| compound | space group | method | atomic volume [Å³/atom] | experiment |
|---|---|---|---|---|
| Al3GaP4 | P-43m | MS2 | 20.6 | - |
| BiInAsSb | R3m | r2SCAN | 27.6 | - |
| WMo3 | R-3m | PBEsol | 15.4 | - |
| CsRbSr2Cl6 | Amm2 | PBE+D3(BJ) | 33.0 | - |
| Li2Ga | Cmcm | PBEsol | 15.0 | volume 15.83 Å³/atom (diffraction) |
| B1 CdSe | - | PBE | 23.7 | CdSe (P63mc): volume 28.05 Å³/atom (diffraction) |
| SrTiO3 | R3m | PBEsol | 11.8 | SrTiO3 (Pm-3m): volume 11.91 Å³/atom (diffraction) |
| LiTaO3 | C2/m | r2SCAN | 11.9 | LiTaO3 (R3c): volume 10.57 Å³/atom (293 K, diffraction) |